Computed values

antifluorite Mg2Ge, (111) in-plane biaxial strain of +2%; hybrid DFT (HSE06); lattice parameter a 6.448 Å; mass density 3.006 g/cc; mean nearest-neighbour (NN) spacing 2.747 Å; d_min(Ge–first shell) 2.747 Å; longest Ge bond length in the first coordination shell 2.807 Å; perpendicular strain ε_⊥ along the (111) normal -0.855 % [measured: unstrained Mg2Ge (Fm-3m): a = 6.39 Å, density 3.09 g/cm³ (298 K)]
triclinic C7H7N5O2S (P-1); r²SCAN+D3(BJ); lattice parameter a 6.819 Å; lattice parameter b 7.107 Å; c 10.16 Å; mass density 1.642 g/cc; mean nearest-neighbour (NN) spacing 1.168 Å; d_min(H–first shell) 1.010 Å [measured: a = 7.04, b = 7.171, c = 10.367 Å (single crystal, 296 K, single-crystal X-ray diffraction, on the paper's own axes)]
tetragonal AgInGa5 (P4/mmm); DFT (r2SCAN); lattice parameter a 4.083 Å; c 8.305 Å; mass density 6.853 g/cc; mean nearest-neighbour (NN) spacing 2.889 Å; d_min(Ag–first shell) 2.880 Å; longest Ag bond length in the first coordination shell 2.887 Å
Ag3Pd2Sn (C2), at 7.5 GPa; DFT (r2SCAN); lattice parameter a 8.556 Å; lattice parameter b 5.008 Å; c 5.475 Å; mass density 11.21 g/cc; mean nearest-neighbour (NN) spacing 2.767 Å; d_min(Pd–first shell) 2.757 Å
CsTlCu2Br4 (I222); DFT-PBEsol; lattice parameter a 7.681 Å; lattice parameter b 8.302 Å; c 8.348 Å; mass density 4.891 g/cc; mean nearest-neighbour (NN) spacing 2.524 Å
tetragonal CaSbSe2F (P4/nmm); rev-vdW-DF2; lattice parameter a 3.998 Å; c 14.16 Å; mass density 4.969 g/cc; mean nearest-neighbour (NN) spacing 2.554 Å
monoclinic Ag2HgSiSSe3 (Cm); hybrid DFT (HSE06); lattice parameter a 8.134 Å; lattice parameter b 8.204 Å; c 7.233 Å; mass density 5.907 g/cc; mean nearest-neighbour (NN) spacing 2.357 Å; cell angle beta (conventional cell) 123.8 deg
Ca2Pt2In (C2/c); DFT (r2SCAN); lattice parameter a 10.11 Å; lattice parameter b 5.685 Å; c 8.145 Å; mass density 8.585 g/cc; mean nearest-neighbour (NN) spacing 2.803 Å; cell angle beta (conventional cell) 104.6 deg [measured: a = 10.043, b = 5.689, c = 8.131 Å (X-ray powder and single-crystal diffraction, on the paper's own axes)]
rhombohedral Zr2Fe3Ni (R-3m); DFT (r2SCAN) (remark: not the ground state); lattice parameter a 4.958 Å; c 12.40 Å; mass density 7.709 g/cc; mean nearest-neighbour (NN) spacing 2.629 Å
orthorhombic MnPt2Ni3 (Pmmm), P = 4 GPa; DFT-PBEsol; lattice parameter a 2.651 Å; lattice parameter b 3.490 Å; c 7.847 Å; mass density 14.21 g/cc; mean nearest-neighbour (NN) spacing 2.510 Å; d_min(Ni–first shell) 2.432 Å
orthorhombic Co2Ni3Cu2Al7 (Amm2); DFT (r2SCAN); lattice parameter a 2.849 Å; lattice parameter b 4.076 Å; c 28.65 Å; mass density 6.088 g/cc; mean nearest-neighbour (NN) spacing 2.462 Å; d_min(Al–first shell) 2.427 Å
CH3Cl3Sn (Pnma), at 3 GPa; HSE06+D3; lattice parameter a 6.028 Å; lattice parameter b 8.956 Å; c 9.792 Å; mass density 3.017 g/cc; mean nearest-neighbour (NN) spacing 1.676 Å; d_min(H–first shell) 1.084 Å [measured: CH3Cl3Sn (Pnma): a = 6.411, b = 9.564, c = 10.637 Å (293 K, diffraction, on the paper's own axes)]
orthorhombic IrCo6Ni5 (Cmmm), +3% uniaxial strain parallel to [001]; DFT (r2SCAN); lattice parameter a 3.584 Å; lattice parameter b 10.03 Å; c 7.451 Å; mass density 10.40 g/cc; mean nearest-neighbour (NN) spacing 2.437 Å; d_min(Ir–first shell) 2.487 Å
triclinic C6H5NO2 (P-1), P = 1 GPa; HSE06+D3; lattice parameter a 6.200 Å; mass density 1.629 g/cc; mean nearest-neighbour (NN) spacing 1.138 Å; d_min(C–first shell) 1.078 Å
triclinic C18H14O2S2 (P-1); r²SCAN+D3(BJ); lattice parameter a 3.806 Å; lattice parameter b 9.814 Å; c 10.67 Å; mass density 1.478 g/cc; mean nearest-neighbour (NN) spacing 1.166 Å
CaAu5Si2 (Immm), -1% uniaxial strain along [010]; DFT (r2SCAN); lattice parameter a 4.274 Å; lattice parameter b 7.065 Å; c 10.07 Å; mass density 11.81 g/cc; mean nearest-neighbour (NN) spacing 2.502 Å; d_min(Ca–first shell) 3.321 Å
hexagonal Mo3GaC2 (P6_3/mmc); DFT (r2SCAN); lattice parameter a 3.068 Å; c 18.20 Å; mass density 8.539 g/cc; mean nearest-neighbour (NN) spacing 2.223 Å
tetragonal SnO2 (I4/m); DFT (r2SCAN); lattice parameter a 10.67 Å; c 3.197 Å; mass density 5.501 g/cc; mean nearest-neighbour (NN) spacing 2.057 Å; d_min(Sn–first shell) 2.046 Å; longest Sn bond length in the first coordination shell 2.111 Å [measured: SnO2 (tetragonal, P42/mnm): density 6950 kg/m³ (293 K)]
tetragonal BaMoO4; hybrid DFT (HSE06); lattice parameter a 5.622 Å; c 12.78 Å; mass density 4.887 g/cc; mean nearest-neighbour (NN) spacing 1.928 Å; d_min(Ba–first shell) 2.761 Å; longest Ba bond length in the first coordination shell 2.800 Å [measured: a = 5.58, c = 12.82 Å (tetragonal), density 5.01 g/cm³ (tetragonal, 298 K)]
trigonal BaIrRhO6 (P312), P = 8 GPa; DFT (r2SCAN); lattice parameter a 5.240 Å; c 5.200 Å; mass density 7.096 g/cc; mean nearest-neighbour (NN) spacing 2.002 Å; d_min(O–first shell) 1.928 Å; longest O bond length in the first coordination shell 1.944 Å
trigonal TiMoTaC3 (P3m1), P = 8 GPa; DFT (r2SCAN); lattice parameter a 3.080 Å; c 7.531 Å; mass density 9.683 g/cc; mean nearest-neighbour (NN) spacing 2.169 Å; d_min(Ti–first shell) 2.145 Å; longest Ti bond length in the first coordination shell 2.181 Å
trigonal MgHg4Zn3S8 (P3m1); hybrid DFT (HSE06); lattice parameter a 4.026 Å; c 26.52 Å; mass density 5.706 g/cc; mean nearest-neighbour (NN) spacing 2.425 Å
paraelectric thiourea (CH4N2S), P = 4.5 GPa; r²SCAN+D3(BJ); lattice parameter a 6.602 Å; lattice parameter b 7.916 Å; c 5.243 Å; mass density 1.845 g/cc; mean nearest-neighbour (NN) spacing 1.140 Å; d_min(N–first shell) 1.012 Å [measured: CH4N2S (Pnma): a = 7.657, b = 8.588, c = 5.485 Å (diffraction, on the paper's own axes)]
rhombohedral Sc4RhCu2In (R-3m), P = 16 GPa; DFT (r2SCAN); lattice parameter a 4.504 Å; c 22.11 Å; mass density 6.728 g/cc; mean nearest-neighbour (NN) spacing 2.668 Å; d_min(Rh–first shell) 2.584 Å; longest Rh bond length in the first coordination shell 2.717 Å
trigonal Si3GeSn2 (P3m1), (0001) in-plane biaxial strain of -1%; DFT (r2SCAN); lattice parameter a 4.060 Å; c 20.70 Å; mass density 4.432 g/cc; mean nearest-neighbour (NN) spacing 2.458 Å; d_min(Sn–first shell) 2.533 Å; longest Sn bond length in the first coordination shell 2.825 Å
La3Ni2O6 (I4/mmm), +1.2% biaxial strain in the (001) plane; DFT (r2SCAN); lattice parameter a 3.979 Å; c 19.35 Å; mass density 6.830 g/cc; mean nearest-neighbour (NN) spacing 2.178 Å; d_min(La–first shell) 2.363 Å; longest La bond length in the first coordination shell 2.562 Å [measured: unstrained La3Ni2O6 (I4/mmm): a = 3.969, c = 19.315 Å (298 K, diffraction)]
monoclinic LaYFe2CSi2 (Cm), -1.2% uniaxial strain parallel to [010]; DFT (r2SCAN); lattice parameter a 10.78 Å; lattice parameter b 3.925 Å; c 6.954 Å; mass density 5.862 g/cc; mean nearest-neighbour (NN) spacing 2.163 Å; d_min(C–first shell) 1.780 Å
tetragonal Ba2AgIn4Al3 (P-4m2); DFT (r2SCAN); lattice parameter a 4.769 Å; c 11.73 Å; mass density 5.744 g/cc; mean nearest-neighbour (NN) spacing 2.970 Å
Zr6AlGaP (P-6); DFT (r2SCAN); lattice parameter a 7.515 Å; c 3.724 Å; mass density 6.154 g/cc; mean nearest-neighbour (NN) spacing 2.801 Å
orthorhombic Mn2Fe3Pt2Ni (Pmm2), P = 9 GPa; DFT (r2SCAN) (remark: not the ground state); lattice parameter a 3.513 Å; lattice parameter b 5.374 Å; c 5.455 Å; mass density 11.71 g/cc; mean nearest-neighbour (NN) spacing 2.584 Å; d_min(Fe–first shell) 2.575 Å
triclinic ordered Sr0.25Ca1.75Ni (P1), (100) in-plane biaxial strain of +3%; DFT (r2SCAN); lattice parameter a 7.284 Å; lattice parameter b 7.476 Å; c 8.051 Å; mass density 2.681 g/cc; mean nearest-neighbour (NN) spacing 2.715 Å; d_min(Ni–first shell) 2.296 Å
rhombohedral Hf2V3Rh (R-3m), (0001) in-plane biaxial strain of +0.5%; DFT (r2SCAN); lattice parameter a 5.158 Å; c 12.65 Å; mass density 10.47 g/cc; mean nearest-neighbour (NN) spacing 2.728 Å; d_min(Hf–first shell) 3.024 Å; longest Hf bond length in the first coordination shell 3.160 Å